CAM-B3LYP run on Al5BNP3As2 in No. 6 (remark: doubtful) finished: calculated bandgap = 3.55 eV
DFT-r2SCAN run on Ag2ZnIn2S5 in No. 8 finished: calculated bandgap = 0.60 eV
r2SCAN-L run on ordered Hf0.25Ti0.75O2 in No. 71, uniaxial strain ∥ [100]: -0.8% finished: calculated bandgap = 2.15 eV
HISS run on Ca2Ge4Se3S3 in No. 10 finished: calculated bandgap = 1.41 eV
MS-B86bl run on Ag5Pd5Sn2 in No. 47 finished: calculated bandgap = 0.00 eV
DFT-PBEsol run on ZrPdSi in No. 62, +4.5% biaxial strain parallel to (001), zero out-of-plane strain finished: calculated bandgap = 0.00 eV
LDA+SOC run on Sc3Hf2TiIr6 in Cmmm finished: calculated bandgap = 0.00 eV
DFT (LDA) run on ordered In0.75Al0.25P in No. 166, uniaxial strain ∥ [0001]: +1.5% finished: calculated bandgap = 0.00 eV; vs expt.: In0.75Al0.25P (alloy, P63mc): band gap = 2.05 eV (nanostructure, 300 K, cathodoluminescence)